Computed values

Q: What does vdW-DF-cx give for a sheet of WTaS4?
A: The mean density of states in a window of roughly ±0.2 eV centred on E_F is 0.421 states/eV per atom.

Task: estimate the LAK result for ordered ZnS0.5Se0.5 [P-4m2].
Answer: volume 22.0 A^3/atom

Task: estimate the HSEsol result for ordered Cd0.5Zn0.5O [P3m1] (+1.5% biaxial strain in the (0001) plane, other dimensions held).
Answer: computed E_g 1.32 eV

Task: estimate the DFT-PBE result for ErZn5 [P6/mmm] (-0.5% uniaxial strain along [0001]).
Answer: cell parameter along the c axis 4.214 Å
In experiments on unstrained ErZn5 (P6/mmm), a = 5.388, c = 4.185 Å (diffraction).

Q: What does DFT-PBE give for HfPb2S6Ti [Pmm2]?
A: The D_calc is 5.330 g/cm3, the average nearest-neighbor distance is 2.453 Å, the cell length a is 4.781 Å, the unit-cell edge length b is 9.497 Å, the cell parameter along the c axis is 5.717 Å and the average distance from the S site to its first coordination shell is 2.442 Å.

Task: estimate the DFT-PBE result for ordered Ge0.5Sn0.5O2 [I41md].
Answer: heat of formation -1.58 eV per atom

Task: estimate the HSE06@PBE result for bismuth telluride [Pnma].
Answer: computed E_g 0.68 eV
Experimentally, Bi2Te3 (tetradymite-type, R-3m) has a band gap of 0.13 eV (300 K).

Q: What does vdW-DF-cx give for CuO4Sn3 [P4mm] (+3% biaxial strain in the (001) plane)?
A: The volume is 16.8 A^3/atom.

Task: estimate the optB88-vdW result for hcp hafnium.
Answer: min. optical phonon freq. at Γ (imag. as negative) 68.42 cm⁻¹

Q: What does DFT-PBE give for O4TiW [Cmmm] (+2.4% uniaxial strain along [001])?
A: The cell length a is 6.641 Å, the unit-cell edge length b is 6.870 Å, the cell parameter along the c axis is 2.944 Å, the D_calc is 7.312 g/cm3, the average nearest-neighbor distance is 1.992 Å and the minimum first-shell distance around O is 1.972 Å.

Q: What does SevenNet-0 (machine-learned potential) give for cubic cesium lead bromide?
A: The volume is 43.4 A^3/atom.
Measurements on CsPbBr3 (Pm-3m) find a volume of 40.45 Å³/atom (diffraction).

Task: estimate the PET-OMat-S (machine-learned potential) result for Ge2PdSrZn [I-4m2] (+3% uniaxial strain along [100]).
Answer: volume 20.7 A^3/atom

Q: What does DFT-PBE give for AlLaO6Sc2 [R3] (at 6 GPa)?
A: The volume is 11.8 A^3/atom.

Task: estimate the DFT-PBE result for argutite (germania) (+2% biaxial strain in the (001) plane).
Answer: cell length a 4.576 Å, cell parameter along the c axis 2.876 Å, D_calc 5.771 g/cm3, average nearest-neighbor distance 1.896 Å, minimum first-shell distance around Ge 1.896 Å and maximum distance from Ge to its first-shell neighbors 2.000 Å
When unstrained GeO2 (P42/mnm) is measured, a = 4.396 Å (298 K, X-ray powder diffraction). When unstrained GeO2 (tetragonal, P42/mnm) is measured, the density is 6.239 g/cm³ (298 K).

Task: estimate the PBE+U result for Ba3CaMn4O12 [R32].
Answer: magnetic moment per atom 0.60 μB per atom

Task: estimate the r2SCAN+D3(BJ) result for B2NSb [Cmm2].
Answer: heat of formation 0.61 eV per atom

Q: What does DFT-r2SCAN give for ordered Hf0.75Zr0.25O2 [Amm2]?
A: The electron band mass is 0.95 m_e.

Task: estimate the GFN1-xTB (tight binding) result for wurtzite GaN [P63mc] (-0.75% biaxial strain in the (0001) plane).
Answer: elastic strain energy 0.997 meV/atom and avg. in-plane stress (+ = tension) -1.660 GPa

Q: What does DFT-PBE give for O9PbSr2Ti3 [P4/mmm] (at 4 GPa)?
A: The cell length a is 3.920 Å, the cell parameter along the c axis is 11.77 Å, the D_calc is 6.152 g/cm3 and the average nearest-neighbor distance is 2.118 Å.

Task: estimate the PET-OMAD-S (machine-learned potential) result for Te2TlY [I4/mcm] (remark: doubtful: the cell is unstable against strain in DFT).
Answer: C11 35.79 GPa, C12 12.63 GPa, C13 18.82 GPa, C33 73.78 GPa and C44 -28.66 GPa

Q: What does DFT (LDA) give for CGe4NbSi4 [R3m]?
A: The mean density of states in a window of roughly ±0.2 eV centred on E_F is 0.407 states/eV per atom.

Q: What does WC give for InPtSn [Pmmn] (remark: doubtful: it includes the strain energy of another functional's geometry)?
A: The heat of formation is -0.43 eV per atom.

Task: estimate the DFT-PBEsol result for CdCrSTe [P3m1] (-0.5% uniaxial strain along [1-100]).
Answer: cell length a 3.798 Å, cell parameter along the c axis 6.717 Å, D_calc 6.391 g/cm3, average nearest-neighbor distance 2.628 Å, minimum first-shell distance around Te 2.723 Å and maximum distance from Te to its first-shell neighbors 3.072 Å

Q: What does DFT-PBE give for Nb3NiZn [I4mm] (+1.6% uniaxial strain along [100])?
A: The volume is 16.0 A^3/atom.